[r²SCAN] UMn2Si2 (uranium manganese silicide) in #139: volume = 16.6 Å3/atom [observed: volume = 15.75 Å³/atom (diffraction)]
[r²SCAN] Zr2Ga3 intermetallic in #43: B_0 = 122 GPa
[r²SCAN] Ca2Cu3 in Cmce: volume = 19.8 Å3/atom
[r²SCAN+U] CsWF7 (cesium tungsten fluoride) in #205: B_0 = 16 GPa
[r²SCAN] K2CuNbSe4 (potassium copper niobium selenide) in #70: computed E_g^dir = 2.05 eV
[G0W0 from r²SCAN] Sr4TmO(BO3)3 in #8 (remark: 4f levels left out): computed electronic energy gap E_g in the G0W0 approximation = 6.97 eV
[a search for surface states (r²SCAN)] LaZn3As3 (lanthanum zinc arsenide) in #62 (remark: may differ on a face or cut of like energy): computed extent of unoccupied surface states into the band gap = 0.00 eV, computed band gap narrowing due to occupied surface states = 0.00 eV, computed combined extension of occupied and unoccupied surface states into the gap = 0.00 eV
[r²SCAN] Ta4GaC3 (tantalum gallium carbide) in #194, spin-restricted: ρ = 13.58 g/cm³, atomization energy per atom = 7.85 eV atom⁻¹, Fermi-level density of states = 0.302 per eV per atom
[r²SCAN] Cu2O(SO4) in C2/m: volume = 11.9 Å3/atom [observed: volume = 11.94 Å³/atom (diffraction)]
[RPBE] Ba2PdGe3 (barium palladium germanide) in #69, (0 1 0)-oriented surface, slab: large: RPBE ΔE_ads(*H) = -0.21 eV, RPBE ΔE_ads(*N) = -0.03 eV, DFT-RPBE ΔΔE_ads(H − N) = -0.187 eV
[r²SCAN+rVV10] Cs3CoBr5 (cesium cobalt bromide) in #140: elongation of the equilibrium crystal shape = 1.33, Wulff shape flatness = 1, relative area of the most exposed facet family in the Wulff construction = 32 %, mean surface energy of the equilibrium morphology = 0.24 J/m^2, formation energy E_f of 5 nm NPs = -1.553 eV atom⁻¹, degree of sphericity of the equilibrium crystal habit = 0.935
[r²SCANh] YWN2 in P-1: magnetization M = 0.00 μB/atom
[r²SCAN+rVV10] Ag2CuPSe4 in #121: ρ = 5.65 g/cm³, E_hull (compound itself excluded from the hull) = 64 meV per atom, atomization energy per atom = 3.21 eV atom⁻¹
[r²SCAN, against HSE06's band edges] Sr12Al14O33 (strontium aluminum oxide) in #82, substitutional rubidium impurity at the strontium site (RbSr): acceptor CTL w.r.t. VBM = 1.28 eV, depth of the defect's deepest level from the nearer band edge = 1.28 eV, peak emission energy E_em of the defect = 0.24 eV, classical carrier capture barrier ΔE_b = 0.01 eV
[r²SCAN+rVV10] Rb2Pb2Te3 in Pnma: heat of formation = -0.78 eV atom⁻¹
[r²SCAN] β-LiGaO2, neutral oxygen monovacancy (VO): vacancy-induced change in total magnetic moment = 0.00 μ_B
[r²SCAN] Na3Sr3GaP4 (sodium strontium gallium phosphide) in #186: computed E_g^dir = 1.07 eV
[r²SCAN+rVV10] M-GdNbO4: heat of formation = -3.47 eV atom⁻¹
[r²SCAN] MgCdO2 in R-3m (remark: the crystal is unstable): ΔE for O2 release = 4.56 eV per molecule
[the filling of voids (a learned potential's choice of filling)] ReO3-type UO3: number of Li atoms inserted per formula unit = 1
[r²SCANh] ZnTiN2 (zinc titanium nitride) in #33: computed E_g^dir = 3.83 eV, ρ = 4.92 g/cm³, E_hull (compound itself excluded from the hull) = -70 meV per atom
[r²SCAN] KNb3O8 (potassium niobium oxide) in #11: ρ = 4.00 g/cm³, E_hull (compound itself excluded from the hull) = 75 meV per atom, atomization energy per atom = 6.35 eV atom⁻¹
[r²SCAN] β′-AgZn in #221: volume = 15.5 Å3/atom [observed: volume = 15.72 Å³/atom (diffraction)]
[r²SCAN] Zr4Zn2S (zirconium zinc sulfide) in #12, (2 0 -1)-oriented surface: electron work function = 4.26 eV
[r²SCAN] LaCr2B6 (lanthanum chromium boride) in #71: heat of formation = -0.51 eV atom⁻¹
[r²SCAN] BaCaMg2P2F2 in #129: B_0 = 56 GPa
[r²SCAN] Y2HfN3 (yttrium hafnium nitride) in #71, cobalt in an interstitial position (Co(i)): relaxation volume Ω_rel of an interstitial cobalt atom = 17.0 Å^3, change in total magnetic moment of the cell on adding one Co atom = 0.00 μ_B
[r²SCAN] LaNiGa intermetallic in #14, (2 0 -1)-oriented surface, spin-restricted: electron work function = 2.92 eV
[r²SCAN] Mg3Ga intermetallic in #221: G = 26 GPa, Young's modulus of elasticity = 66 GPa
[r²SCAN+rVV10] Tl2ThTe3 in C2/m: volume = 36.9 Å3/atom
[r²SCAN] HoCuAl intermetallic in #189: volume = 18.6 Å3/atom
[r²SCAN] PaMnSi (protactinium manganese silicide) in #62: magnetization M = 0.00 μB/atom